First-principles data

formula; symmetry; system; observed; method; calculated energy gap [eV]
As1 Ga2 In3 N4; R3m; +2.25% uniaxial strain along [0001]; -; optB88-vdW; 0.00
Ag2 Ba1 S2; I4/mmm; -; -; HSE06 hybrid DFT; 1.96
magnesium metagermanate; C2/m; -; MgGeO3 (Pbca): optical gap = 5.68 eV (polycrystal, 295 K, diffuse reflectance); evGW@r2SCAN; 6.48
LaScCS; R3m; on the lattice of YScCS; -; HSE06 hybrid DFT; 0.51
As1 In6 N1 P4; R3; -; -; WC; 0.00
Mo1 Zr2; C2/m; on the lattice of Ti2Mo; -; LDA (VWN); 0.00
Hg2 Mg4 Se1 Te5; P3m1; -; -; GW (G0W0@r2SCAN); 0.80
Al1 Ga1 N3 Sc1; P3m1; -0.5% uniaxial strain along [1-100]; -; mBJ; 2.29
Fe4 Ni5; I4/mmm; -; -; v2-sregTM; 0.00
potassium hexachlorostannate(IV); P-3m1; -; -; DFT (PBEsol); 2.44
Au1 Cu1 Rh1 Sc1; Pmmm; -; -; HSE06 hybrid DFT; 0.00
ordered In₀.₂₅Al₀.₇₅; Cmmm; -; -; r2SCAN+SOC; 0.00
In1 Nb1 Ti2; Fm-3m; -; -; rMS-RPBEl; 0.00
Ag1 Lu1 O1 S1; Cmme; on the lattice of LuAuOS; -; WC; 1.30
Ag2 Br4 Zn1; I-4; -; -; HSE06 hybrid DFT; 3.36
Ga1 Mn4 Si4 Zn3; Amm2; -; -; HSE06 hybrid DFT; 0.00